DFT results

La2SO6 (space group C2/c), +1.6% biaxial strain in the (010) plane / GGA-PBE / E(ε) − E(0): 2.940 meV atom⁻¹ / average in-plane normal stress (+ tensile, − compressive): 2.299 GPa
In2SeS, sheet, -1.2% biaxial strain in its plane / GGA-PBEsol / E(ε) − E(0): 3.002 meV atom⁻¹ / mean in-plane stress (σ_xx + σ_yy)/2 (negative in compression): -0.973 N/m
TiSi2O6 (space group C222) / GGA-PBE / hole conductivity effective mass (directional harmonic mean): 2.022 m0
Mg2AsCl (space group P3m1), +1.2% biaxial strain in the (0001) plane / PBE+D3(BJ) / lowest zone-center optical phonon frequency (negative if imaginary): 91.22 cm⁻¹
hafnium(IV) telluride, 2D form, +3% biaxial strain in its plane / GGA-PBE (remark: without LO-TO splitting) / highest optical phonon frequency at Γ: 167 cm⁻¹
NbW2Ge3Si3 (space group I4mm), +2% biaxial strain in the (100) plane, other dimensions held / GGA-PBEsol / electronic DOS in a window of about ±0.2 eV centered on the Fermi energy: 0.268 states/eV per atom / average in-plane normal stress (+ tensile, − compressive): 8.381 GPa
cubic hafnium dioxide (space group Fm-3m) / r²SCAN / calculated bandgap: 4.36 eV; vs experimental value: HfO2 (P21/c): band gap = 5.9 eV
La2FeAlO6 (space group Fm-3m), at 5 GPa / PBEsol+U / average volume per atom: 11.0 Å^3/atom
MgCd5S6 (space group P31m), +3% uniaxial strain along [0001] / PET-OMat-S (machine-learned potential) / average volume per atom: 25.9 Å^3/atom
RbTlTe (space group Pnma) / GGA-PBEsol / formation energy per atom: -0.61 eV atom⁻¹
YSc2N3 (space group I4/mmm), +2.4% biaxial strain in the (001) plane / BLYP / calculated smallest direct gap: 0.557 eV
IrNb (space group P4/mmm) / PW91 / calculated bandgap: 0.00 eV; vs experimental value: IrNb (phase not stated): band gap = 0 eV (a metal, no gap)
SbVBr8 (space group P2), -4.5% biaxial strain in the (010) plane / GW (G0W0@PBE) (remark: doubtful: the step to a band edge, which was taken from another method's bands, may not hold here) / calculated smallest direct gap: 1.085 eV
VSe2, sheet, +3% uniaxial strain along a shortest lattice vector / GGA-PBE / work function: 5.03 eV
yttrium oxyorthogermanate (space group C2/c) / GGA-PBEsol (remark: doubtful) / hole conductivity effective mass (directional harmonic mean): 1.994 m0
HfSSe, 2D form / SCAN / ionization potential: 5.98 eV